Simulation summary

[rigid-ion Morse (force field)] ordered Mg0.5Zn0.5GeO3 (space group Pmc21): polycrystalline shear modulus in the Voigt-Reuss-Hill approximation = 123.3 GPa, Hill-averaged Young's modulus = 310.4 GPa, polycrystalline Poisson's ratio ν (Hill average) = 0.258, longitudinal acoustic velocity (polycrystalline average) = 8.021 km s⁻¹, transverse elastic wave velocity in the polycrystal = 4.578 km s⁻¹, Debye temperature Θ_D from the average sound velocity = 719.3 K
[PET-OMat-S (machine-learned potential)] MgI2 (space group P63/mmc): bulk modulus B = 21 GPa
[PBE] ordered Sn0.25Ge0.5Si0.25 (space group Cm), R3m order with 75% unlike pairs: a-axis length = 13.92 angstrom, b lattice parameter = 4.177 angstrom, unit cell dimension c = 7.236 angstrom, density ρ = 4.681 g/cm3, ⟨d_NN⟩ = 2.529 angstrom
[PET-OMAD-S (machine-learned potential)] NaBe2Ge2 (space group P4/nmm): lowest Γ-point phonon frequency excluding acoustic modes (imaginary reported as negative) = 84.35 cm^-1
[LDA] B2 NiAl, at 5 GPa: average volume per atom = 11 Å³ per atom [measured: NiAl (Pm-3m) at ambient pressure: volume 11.96 Å³/atom (diffraction)]
[PBE+D3(BJ)] Ca3BiTaO7 (space group I4mm): enthalpy of formation = -2.4 eV per atom
[PBEsol] Cu2MnGaSe4 (space group I-4), -0.8% biaxial strain in the (001) plane: total magnetic moment per atom = 0.5 μB per atom
[PBEsol] NaCl-type SnSe, -1% biaxial strain in the (001) plane: density ρ = 6.376 g/cm3, ⟨d_NN⟩ = 2.941 angstrom, minimum distance from Sn to its nearest neighbors = 2.941 angstrom, d_max from Sn to its first coordination shell = 2.975 angstrom, out-of-plane strain normal to (001) = 0.153 % [measured: unstrained SnSe (orthorhombic distorted rock salt, Pnma): density 6.18 g/cm³ (300 K)]
[LDA] IrNi2 (space group I4/mcm): density of states N(E) averaged over approximately E_F ± 0.4 eV = 1.670 states/eV per atom, DOS spin polarization near E_F = -15.87 %, largest on-site spin moment = 0.333 μ_B
[RPBE] Ga3Al3P5As (space group P3m1), +0.5% biaxial strain in the (0001) plane: electron effective mass m* = 0.17 m0
[MACE-MPA-0 (machine-learned potential)] InAlPSb (space group P-4m2): polycrystalline shear modulus in the Voigt-Reuss-Hill approximation = 25.68 GPa, Hill-averaged Young's modulus = 67.12 GPa, elastic stiffness coefficient c11 = 96.47 GPa, elastic stiffness coefficient c12 = 28.90 GPa, elastic stiffness coefficient c13 = 46.74 GPa, elastic stiffness coefficient c33 = 84.39 GPa
[PBEsol] Pb3Ge5 (space group Pm): Pb-site bond length averaged over the 4 nearest neighbours = 2.717 angstrom
[r²SCAN] Fe3Co2Pt (space group P4/mmm): density of states N(E) averaged over approximately E_F ± 0.2 eV = 0.504 states/eV per atom, DOS spin polarization near E_F = -48.09 %, largest on-site spin moment = 3.120 μ_B
[MACE-MPA-0 (machine-learned potential)] MnVNP (space group Cc), +1.6% biaxial strain in the (001) plane: average volume per atom = 12 Å³ per atom
[PBEsol] Lu3Sc2N5 (space group R-3m): average volume per atom = 12 Å³ per atom
[PBE] Ta2NbMoCo8 (space group P3m1), +1.6% uniaxial strain along [0001]: total magnetic moment per atom = 0.5 μB per atom